Calculated properties

When Ca2GeAs2 [Cmc21] is calculated with PET-OMat-S (machine-learned potential), the incompressibility is 44 GPa.
We ran r2SCAN on Pb2GeHgTe4 [Cmmm] and found that its calculated E_gap is 0.00 eV.
We ran optB86b-vdW on Cr2B3 [Cmcm] and found that its N(E) within ~0.2 eV of E_F is 0.673 states/eV per atom.
We ran SCAN on Ga3Se3S [R-3m] (remark: doubtful: it includes the strain energy of another functional's geometry) and found that its ΔE_f is -0.46 eV per atom.
When CuLi3Ir8Ge4 [I4/mmm] is calculated with PBEsol (remark: without LO-TO splitting), the top zone-centre optical mode is 488 1/cm.
We ran MACE-MPA-0+D3(BJ) (machine-learned potential) on C10H10Br4 [P2_1/c] (at 6 gigapascals) and found that its lowest zone-center optical phonon frequency (negative if imaginary) is 26.64 1/cm.
When In4CdPd [P4/mmm] is calculated with PBEsol, the calculated E_gap is 0.00 eV.
When Ti3PbO7 [P2_1/m] (uniaxial strain ∥ [100]: -1%) is calculated with r2SCAN, the longest O–neighbour distance in the first coordination sphere is 2.264 angstrom and the mean lateral strain ε_lat is 0.255 %.
We ran HISS on HfCrNaTe4 [Cm] (AFM, alternating (110) planes) and found that its magnetization M is 0.00 μB/atom.
We ran PBEsol on NbLi7O6 [R3] and found that its directionally averaged hole effective mass (harmonic mean) is 1.204 m₀.
When MnZr2Si2 [C2/m] is calculated with r2SCAN, the ρ_calc is 6.002 g cm⁻³, the ⟨d_NN⟩ is 2.477 angstrom, the unit-cell parameter a is 9.905 angstrom, the lattice parameter b is 3.904 angstrom, the lattice parameter c is 9.571 angstrom and the β (conventional cell) is 118.6 °.
We ran PBEsol on PtMo3S4Te4 [R3m] and found that its mean atomic volume is 21.6 Å³ per atom.
When AuPO2 [Pm] is calculated with rev-vdW-DF2, the lowest zone-center optical phonon frequency (negative if imaginary) is 124.6 1/cm.
We ran LDA on GaCo4 [I4/m] (FM ordering) and found that its magnetization M is 0.99 μB/atom.
When Fe3Mn13 [Amm2] (+1.2% (100) biaxial strain) is calculated with r2SCAN (remark: doubtful: it relaxed to a cell whose proportions differ from the given one's by over 8%), the calculated E_gap is 0.00 eV.
When Pt2HfS6 [C2/m] is calculated with r2SCAN+D3(BJ), the avg. NN distance at the Pt site (6 neighbors) is 2.399 angstrom.
We ran HSE06+D3 on C2H8FN4O4P [Cc] (uniaxial strain ∥ [001]: -1%) and found that its mean atomic volume is 9.2 Å³ per atom. As measured, unstrained C2H8FN4O4P (Cc) has a volume of 9.40 Å³/atom (120 K, diffraction).
We ran r2SCAN on Mg3AuRh4 [I4_1/amd] (at 10 gigapascals) and found that its unit-cell parameter a is 6.111 angstrom, its lattice parameter c is 12.06 angstrom, its ρ_calc is 10.05 g cm⁻³, its ⟨d_NN⟩ is 2.608 angstrom, its smallest first-neighbour distance of gold is 2.686 angstrom and its longest Au–neighbour distance in the first coordination sphere is 3.057 angstrom.
We ran PET-OMat-S (machine-learned potential) on VHf3 [Cmcm] and found that its incompressibility is 105 GPa.
We ran PBEsol on RhCo4RuMoTa [Amm2] (+3% axial strain along [100] at fixed cross-section) and found that its N(E) within ~0.2 eV of E_F is 0.844 states/eV per atom, its strain energy is 17.66 meV atom⁻¹ and its uniaxial stress (+ tensile, − compressive) is 14.79 GPa.
When C6H11F6N2P [P21/c] is calculated with r2SCAN+D3(BJ), the unit-cell parameter a is 8.512 angstrom, the lattice parameter c is 13.31 angstrom, the ρ_calc is 1.762 g cm⁻³, the ⟨d_NN⟩ is 1.246 angstrom, the β (conventional cell) is 100.0 ° and the smallest first-neighbour distance of carbon is 1.074 angstrom. Experiment gives it a = 8.757, b = 9.343, c = 13.701 Å (single crystal, 295 K, single-crystal X-ray diffraction, on the paper's own axes).
When ordered Cd0.4Hg0.6Se0.4Te0.2S0.4 [Pm] is calculated with HSE06, the calculated E_gap is 0.23 eV.
We ran r2SCAN on Cu5AuAg2 [Amm2] and found that its longest Cu–neighbour distance in the first coordination sphere is 2.770 angstrom.
When 36H-silicon carbide is calculated with r2SCAN, the mean atomic volume is 10.3 Å³ per atom. When SiC (P3m1) is measured, the volume is 10.33 Å³/atom (diffraction).